First-principles data

1. orthorhombic BaGa3Ir (Imma, No. 74): r2SCAN+rVV10 volume 21.9 Å³ per atom
2. MoSi2-type PdZr2 (I4/mmm, No. 139): r²SCAN volume 20.0 Å³ per atom; vs lab value: volume 19.87 Å³/atom (diffraction)
3. cubic FeMo24W7 (Fm-3m, No. 225): r²SCAN volume 15.6 Å³ per atom
4. cubic AsBr6Cs2Na (Fm-3m, No. 225): r2SCAN+rVV10 volume 33.2 Å³ per atom
5. cubic AlCoRuTi (F-43m, No. 216): r²SCAN volume 12.9 Å³ per atom
6. Tl24Mg3CdCl32 (Pm-3m): HSEsol volume 32.9 Å³ per atom
7. tetragonal C2HfTa (I4_1/amd, No. 141): r²SCAN volume 11.7 Å³ per atom
8. tetragonal LiPd6Zn2 (P4_2/mnm, No. 136): r²SCAN volume 14.0 Å³ per atom
9. Sr2Pd2Sn (Fdd2): r2SCAN+rVV10 volume 25.4 Å³ per atom
10. CsCl-type CdGd: r²SCAN volume 26.5 Å³ per atom
11. orthorhombic K2O4Ru (Pnma, No. 62): r²SCAN volume 17.9 Å³ per atom
12. tetragonal Sb2Sr4Te (I-42d, No. 122): HSE06 volume 35.7 Å³ per atom
13. cubic Hf3Ni3Sb4 (I-43d, No. 220): PBEsol volume 18.1 Å³ per atom
14. trigonal AlO3Sn (P-31m, No. 162): r²SCAN volume 13.8 Å³ per atom
15. orthorhombic Cu2Ga3Hf3 (Cmcm, No. 63): r²SCAN volume 16.5 Å³ per atom
16. Ba7PdTa16O48 (C2), no spin: B3LYP volume 16.1 Å³ per atom
17. monoclinic Li5S4Y (P2/m, No. 10): r2SCANh volume 17.4 Å³ per atom
18. FeZn (P4/nmm): r²SCAN volume 12.8 Å³ per atom
19. SrZn2O3 (Cmc21): HSE06 volume 14.3 Å³ per atom
20. cubic Ge26SrTe27 (Fm-3m, No. 225): HSEsol volume 26.0 Å³ per atom
21. trigonal Co3Ge2Mn (P-3m1, No. 164): r²SCAN volume 11.7 Å³ per atom
22. trigonal AlNOZn (P3m1, No. 156): r²SCAN volume 11.0 Å³ per atom
23. Mg2ZnO3 (Cmc21): r2SCAN+rVV10 volume 11.7 Å³ per atom
24. Sr16Ni15RhO48 (Cm): r2SCAN+U volume 12.1 Å³ per atom
25. rhombohedral As2Ge3Se6 (R-3m, No. 166): vdW-DF-cx volume 22.1 Å³ per atom
26. defect chalcopyrite ZnGa2S4 (I-4): r2SCAN+rVV10 volume 20.6 Å³ per atom
27. cubic Cd15PbSe16 (Im-3m, No. 229): B3LYP volume 24.7 Å³ per atom
28. cubic MgPm2Se4 (Fd-3m, No. 227): r2SCAN+rVV10 volume 29.4 Å³ per atom
29. trigonal BaCoO2 (P3_121, No. 152): HSE06 volume 16.8 Å³ per atom; vs lab value: volume 16.62 Å³/atom (diffraction)
30. ReP3 (Pnma): r²SCAN volume 15.5 Å³ per atom
31. TaNb2O7F (Cmm2), no spin: HSE06 volume 12.1 Å³ per atom
32. monoclinic CrLi3O6V2 (C2/m, No. 12): r2SCAN+U+rVV10 volume 8.8 Å³ per atom